Formula & Symmetry & System & Functional & Result & observed \\
\hline
SrLuF$_5$ & C2/c & - & DFT (PBE) & volume 13.8 Å³/atom & - \\
CsMgBi & P4/nmm & temperature: 300, doping: 20 & DFT (r2SCAN) & complexity factor with 10²⁰ electrons per cm³ at 300 K 1.7; ratio of the best axis's peak power factor with electrons at 300 K to the worst axis's at that doping 3.2; complexity factor with 10²⁰ holes per cm³ at 300 K 1.2; ratio of the best axis's peak power factor with holes at 300 K to the worst axis's at that doping 11.8 & - \\
Sn2P2S6 & P-1 & - & r²SCAN+rVV10 & volume 24.9 Å³/atom & Sn2P2S6 (P21/c): volume = 22.66 Å³/atom (diffraction) \\
Mn$_3$FeSe$_5$ & I$\bar{4}$m2 & - & DFT (r2SCAN) & largest atomic moment 4.28 μB; magnetisation 0.00 T; size of the spin polarisation at Fermi level 0.0 %; lead of parallel spins over the best other order -133 meV per magnetic atom & - \\